Computed values

Zr4In3 [P6/mmm] was studied in AM05+SOC, where its near-Fermi-level density of states (DOS, window half-width ≈ 0.2 eV) equals 0.408 states/eV per atom.
In2H2IBr3 [P3m1] (on the lattice of Sc2H2IBr3) was studied in r2SCAN+D3(BJ), where its near-Fermi-level density of states (DOS, window half-width ≈ 0.2 eV) equals 0.154 states/eV per atom.
NaIn2Cl3 [Immm] was studied in HSE06, where its computed minimum direct energy gap equals 2.089 eV.
Ba2LuPO6 [Fm-3m] (+1.6% (001) biaxial strain, out-of-plane dimension fixed) was studied in HISS+SOC, where its computed minimum direct energy gap equals 7.007 eV, its elastic strain energy equals 8.169 meV/atom and its mean in-plane stress (negative in compression) equals 6.324 GPa.
Within r2SCAN, Cd4HgS5 [R3m] (remark: without LO-TO splitting) is found to have a highest-frequency Γ mode without LO–TO splitting of 294 cm⁻¹.
Within LDA, WMoIrAl [Pmmm] is found to have a cell volume per atom of 14.5 Å³ per atom.
Within PBEsol, LaAuZn3 [I4mm] (at the lattice parameters of SrAuZn3) is found to have a near-Fermi-level density of states (DOS, window half-width ≈ 0.2 eV) of 0.720 states/eV per atom, a Drude ħω_p (rms average over x, y and z) of 5.223 eV, a free-carrier plasma energy in the ab plane of 5.545 eV, an ωp ∥ c of 4.509 eV, a bulk resistivity × MFP, directional mean of 10.23 10⁻¹⁶ Ω m² and a basal-plane ρλ of 8.760 10⁻¹⁶ Ω m².
MgYIr4 [F-43m] was studied in PBEsol, where its near-Fermi-level density of states (DOS, window half-width ≈ 0.2 eV) equals 0.918 states/eV per atom, its G_Hill equals 70.66 GPa, its Hill Young's modulus EH equals 191.1 GPa, its elastic constant C11 equals 270.5 GPa, its elastic constant C12 equals 188.2 GPa and its elastic constant C44 equals 101.5 GPa.
Within PBEsol+DMFT, Sc4HfTiIn6 [I4/mmm] (+2.25% (001) biaxial strain, out-of-plane dimension fixed) is found to have a maximum dynamically screened moment of a d shell in the paramagnetic state of 0.564 Bohr magnetons, a max. instantaneous d moment of 1.701 Bohr magnetons and a QP mass enhancement of 1.106.
Sr6Cu2AuBi3 [Immm] was studied in r2SCAN (remark: doubtful), where its hole effective mass (harmonic mean over directions) equals 0.156 m₀.
InGa3P3Sb [P3m1] (on the lattice of InGa3As3Sb) was studied in PET-MAD-S 1.6 (machine-learned potential) (remark: without LO-TO splitting), where its highest-frequency Γ mode without LO–TO splitting equals 341 cm⁻¹.
Li2CdGeS2Te2 [Fmm2] was studied in PBEsol, where its G_Hill equals 13.55 GPa, its Hill Young's modulus EH equals 35.79 GPa, its Poisson's ratio (Voigt–Reuss–Hill average) equals 0.321, its polycrystalline longitudinal sound velocity equals 3.458 km/s and its transverse elastic wave velocity in the polycrystal equals 1.776 km/s.
Within LDA, AlTe [Fm-3m] (+1.5% uniaxial strain along [001], other dimensions held) is found to have a near-Fermi-level density of states (DOS, window half-width ≈ 0.2 eV) of 0.435 states/eV per atom, a mean Fermi speed of 9.913 10⁵ m/s, an elastic strain energy of 1.793 meV/atom and an axial stress under uniaxial loading (tensile positive) of 1.669 GPa.
Within HSE06, Zr5Cd [Cmmm] is found to have a cell volume per atom of 22.7 Å³ per atom.
Within PBEsol, GeTi3O8 [P2/m] (remark: without LO-TO splitting) is found to have a highest-frequency Γ mode without LO–TO splitting of 799 cm⁻¹.
In4Ga2As3Sb3 [P3m1] was studied in Hartree-Fock+SOC, where its cell volume per atom equals 30.9 Å³ per atom.
Within LDA, SnO2 [C2/m] is found to have a cell volume per atom of 13.8 Å³ per atom. When SnO2 (P42/mnm) is measured, the volume is 11.97 Å³/atom (diffraction).
Within PBEsol, TiRhPtAu [Pmmm] (on the lattice of ZrRhPtAu) is found to have a lowest optical-branch frequency at the BZ center (negative for an imaginary mode) of -46.32 cm⁻¹.
ScAuTe2 [R-3m] was studied in PBEsol, where its lowest optical-branch frequency at the BZ center (negative for an imaginary mode) equals 43.53 cm⁻¹.
Within HSE06, TiSn3C4 [R3m] is found to have a computed band-gap energy of 1.66 eV.
Ra2SrCaBr8 [C2/m] was studied in HSE06, where its computed band-gap energy equals 5.09 eV.
K3OI [Pm-3m] was studied in MACE-MPA-0 (machine-learned potential), where its ΔHf equals -1.35 eV per atom.
Within r2SCAN+SOC, CoSi2 [P4/mmm] is found to have a magnetic moment per atom of 0.16 μ_B/atom.
SnB2O3F2 [P31m] was studied in r2SCAN, where its direction-averaged optical dielectric constant equals 3.322, its polarization-averaged long-wavelength refractive index equals 1.823 and its optical birefringence (extraordinary minus ordinary) equals -0.027.
InB3AsBi3 [Amm2] was studied in HISS (remark: doubtful: the gap is so narrow that the bands may be inverted), where its effective mass of electrons equals 0.04 m₀.
Mg2SiO4 [Cmc21] (-1.2% biaxial strain in the (001) plane) was studied in r2SCAN, where its cell volume per atom equals 8.5 Å³ per atom. In experiments on unstrained Mg2SiO4 (Pnma), the volume is 10.36 Å³/atom (295 K, diffraction).
Within PET-MAD-S 1.6 (machine-learned potential), La2PdSi3 [Pmm2] (under biaxial strain of +3% in the (001) plane) is found to have an elastic strain energy of 13.72 meV/atom and a mean in-plane stress (negative in compression) of 3.235 GPa.
Mg2Si2PSbAs2 [C2] (under biaxial strain of +1.5% in the (001) plane) was studied in r2SCAN, where its cell volume per atom equals 24.7 Å³ per atom.
VPt3 [Pm-3m] (+1.5% uniaxial strain along [001]) was studied in GAM, where its near-Fermi-level density of states (DOS, window half-width ≈ 0.2 eV) equals 1.239 states/eV per atom, its spin polarisation of the electronic states near the Fermi level equals 75.33 %, its maximum local spin moment equals 1.602 Bohr magnetons, its elastic strain energy equals 1.911 meV/atom and its axial stress under uniaxial loading (tensile positive) equals 2.889 GPa. As measured, unstrained VPt3 (phase not stated) has an ordered moment of 1 μB (for V, 1.7 K, atomically ordered).
Within HSE06, Lu2PdAg [P4/mmm] (at the lattice parameters of Y2PdAg) is found to have a lowest optical-branch frequency at the BZ center (negative for an imaginary mode) of 59.74 cm⁻¹.
HgAg2I4 [I-42m] was studied in r2SCAN (remark: without LO-TO splitting), where its highest-frequency Γ mode without LO–TO splitting equals 119 cm⁻¹.
silver aluminum selenide [R-3m] was studied in PET-OMat-S+D3(BJ) (machine-learned potential), where its ΔHf equals -0.50 eV per atom.